Simulation summary

Compound; Space group; Case; observed; Theory; Volume per atom [Å^3/atom]
NbMoS2Se2; P-6m2; -; -; PBE+D3(BJ); 19
scandium barium niobium oxide ScBa2NbO6; P4/mmm, #123; -; -; MACE-MPA-0 (machine-learned potential); 15
magnesium aluminum hafnium oxide MgAl2HfO6; R32, #155; -; -; DFT-PBE; 10
silver lithium bismuth antimonide Ag2Li4BiSb; P4/nmm, #129; -0.5% uniaxial strain parallel to [100]; -; DFT (LDA); 17
intermetallic La2Zn17; R-3m, #166; -; volume = 16.89 Å³/atom (diffraction); DFT-PBE; 17
NaI; Fm-3m; -; volume = 33.90 Å³/atom (diffraction); rev-vdW-DF2; 34
L12 PtPd3; Pm-3m, #221; -; -; MACE-MPA-0 (machine-learned potential); 15
Ba2GaSbO6; P4/mmm; -; -; MACE-MPA-0 (machine-learned potential); 14
copper chloride CuCl2; P-3m1, #164; -; CuCl2 (C2/m): volume = 21.92 Å³/atom (diffraction); r²SCAN+D3(BJ); 20
yttrium hafnium oxide Y2HfO5; Cmcm, #63; -; -; DFT-PBE; 16
S; P3121, #152; -; S (Fddd): volume = 25.32 Å³/atom (diffraction); PET-OMat-S+D3(BJ) (machine-learned potential); 23
Mg2AsCl; R3m, #160; -; -; DFT-PBEsol; 26